Calculations on CuPt-ordered GaInP2 with r2SCAN yield a lowest optical phonon at the zone centre (negative if imaginary) of 65.32 cm⁻¹. Calculations on PbSnSbH [Amm2] with SCAN (remark: doubtful: it includes the strain energy of another functional's geometry) yield a formation energy of 0.32 eV per atom. Calculations on antiperovskite Mn4N [Pm-3m, #221] with PET-OMat-S (machine-learned potential) yield a volume of 10.5 Å³ per atom. In the lab, it shows a volume of 11.57 Å³/atom (diffraction). Calculations on Hf2CSi [Pmmn, #59] (at 3 GPa) with r2SCAN yield a lattice constant a of 3.241 Å, a lattice constant b of 5.076 Å, a lattice constant c of 7.482 Å, a density of 10.71 g/cm³, a mean distance to the nearest neighbour of 2.334 Å and a mean distance from the Hf site to its 2 nearest neighbours of 2.255 Å. With r2SCAN, we obtain for ZrS [P4/nmm, #129] (+2% biaxial strain in the (100) plane, other dimensions held) a mean distance to the nearest neighbour of 2.644 Å, a shortest distance from Zr to its first shell of neighbours of 2.644 Å and a longest distance from Zr to its first shell of neighbours of 2.980 Å. Calculations on NiCo2Fe3 [Cmmm, #65] (on the lattice of Fe3Co2Pd) with PBE yield a density of states within about 0.2 eV of the Fermi level of 0.989 states/eV per atom, a spin polarisation near the Fermi level of -69.33 % and a largest spin moment on one atom of 2.910 μB. Calculations on tetragonal SnO (-2.25% biaxial strain in the (001) plane, other dimensions held) with PBE+D3 yield a density of states within about 0.2 eV of the Fermi level of 0.047 states/eV per atom, an energy relative to the unstrained cell of 10.02 meV/atom and a mean in-plane stress, positive in tension of -3.958 GPa. Calculations on cubic ZnTe (+2.4% biaxial strain in the (001) plane) with PBE (remark: doubtful) yield a static dielectric constant of 12.7. As measured, unstrained ZnTe (zincblende, F-43m) has a static permittivity of 10.4.